DFT results

crystal, symmetry, case, measured, theory, remark, result
ordered Cs0.5Rb0.5Cl, P4/mmm, -, -, PET-OMat-S (machine-learned potential), -, volume 41.3 Å³/atom
Ni2Cu3(001), Immm, 6.2 Å slab, -, PBEsol, -, mean nearest-neighbour (NN) spacing 2.443 Å; geometric slab thickness excluding atomic radii 4.865 Å; shortest interatomic contact 2.432 Å
RuCu(10-10), R-3m, 3.8 Å slab, -, PBEsol, -, work function φ 4.72 eV
Sb2STe2, R3m, -, -, HSE06@PBE, -, computed minimum direct band gap 0.643 eV
ordered Si1.5Ge0.5C(100), C2, 14.9 Å slab, -, PBEsol, -, E_surf 1.48 J/m²
InN, F-43m, "(110) surface, 3.5 Å film", -, r²SCAN, -, mean nearest-neighbour (NN) spacing 2.051 Å; geometric slab thickness excluding atomic radii 1.794 Å; shortest interatomic contact 2.051 Å
InAl2P2As, P3m1, "Si_As, 1/9 substitution", -, PBEsol, doubtful, net spin magnetisation per cell 0.479 μ_B; maximum local spin moment 0.046 μ_B
BaSi, Cmcm, -, "formation enthalpy = -100.2 kJ/mol, or -0.5193 eV/atom (powder, Knudsen effusion vapour pressures)", PBEsol, -, formation enthalpy -0.50 eV per atom
dicalcium lead tetraoxide (Ca2PbO4), Pbam, "(010) facet, 9.7 Å slab", -, PBEsol, -, CBM depth below vacuum 3.54 eV
ordered W0.5Mo0.5N, P63/mmc, "C_N, 1/16 substitution", -, PBEsol, -, N(E) within ~0.4 eV of E_F 0.369 states/eV per atom
CoPt2Ni(110), Pmmm, 8.7 Å slab, -, r²SCAN, -, magnetic moment per atom 0.94 Bohr magnetons per atom
GaAl2Sb3, Imm2, "(010) surface, 19.6 Å film", -, HSE06@PBE, -, computed minimum direct band gap 1.617 eV
gallium(III) antimonide (GaSb), -, "(10-10) slab, roughly 11 Å in thickness, outermost Sb sites occupied by As", -, PBE, -, computed minimum direct band gap 0.606 eV
Si4GeC3, P-43m, "N_Ge, 1/4 substitution", -, PBE, -, a 4.605 Å; average nearest-neighbor distance at the 4-coordinate dopant site 1.943 Å; change in average atomic volume -5.851 %
iridium sesquiselenide (Ir2Se3), Pbcn, "(010) facet, 12.6 Å slab", -, PBE, -, ionization potential (IP) 5.04 eV
L12 Mg3Sn, -, "Sn_Mg×, 32-atom host supercell, Sn-rich regime", -, WC, doubtful, energy of formation -0.28 eV
HfSnS2Se2, Pm, "2D slab, layer number N = 1", -, LDA, doubtful, work function φ 6.15 eV
Fe3Ni2, I4/mmm, -, -, PBE, -, volume 11.4 Å³/atom
orthorhombic platinum monosilicide(001), -, 5.9 Å slab, -, PBEsol, -, mean nearest-neighbour (NN) spacing 2.406 Å; geometric slab thickness excluding atomic radii 4.868 Å; shortest interatomic contact 2.382 Å
TaNbC, P3m1, "neutral Nb vacancy, 27-atom cell, from the pure elements", -, PET-OMAD-S (machine-learned potential), -, energy of formation 4.45 eV
Ni3Sn3Bi(010), Cm, 4.1 Å slab, -, PBEsol, -, N(E) within ~0.2 eV of E_F 0.697 states/eV per atom
ilmenite-type MgGeO3, R-3, "(0001) surface, 13.9 Å film", -, HSE06@PBE, -, CBM depth below vacuum 1.82 eV
Mg5ZnO6(100), C2/m, 19.0 Å slab, -, PBEsol, -, CBM depth below vacuum 1.82 eV
MoSSe, Cm, "2D slab, layer number N = 1", -, PBE+D3(BJ), -, mean nearest-neighbour (NN) spacing 2.441 Å; height difference Δz between the highest and lowest atoms 3.433 Å; a 3.216 Å; lattice constant b 16.69 Å
NbSSe, P-3m1, "sheet, 1 layer", -, PBE+D3(BJ), -, mean nearest-neighbour (NN) spacing 2.512 Å; height difference Δz between the highest and lowest atoms 3.244 Å; a 3.373 Å
InPb4Te5(100), I4/mmm, 9.0 Å slab, -, AM05, doubtful: so small a gap may close between the k-points, computed E_g 0.03 eV
TiV2H4, I41/a, -, -, PET-MAD-S 1.6 (machine-learned potential), -, K_0 145 GPa
rock-salt VC, Fm-3m, -, volume = 9.14 Å³/atom (diffraction), PET-OMat-S (machine-learned potential), -, volume 9.0 Å³/atom
ordered W0.25Mo0.75(0001), R-3m, 4.5 Å slab, -, PBE, doubtful: it includes the strain energy of another functional's geometry, E_surf 3.15 J/m²
WMoSe4, Pmma, "sheet, 4 layers", -, PBE+D3(BJ), -, conduction-band effective mass 0.73 m0
TaTiRu2(110), P4/mmm, 4.3 Å slab, -, PBEsol, -, work function φ 4.40 eV
B20 CoSi, P213, "As substituting for Si, 1 in 16", -, PBE, doubtful: it includes the strain energy of another functional's geometry, energy of substitution 1.47 eV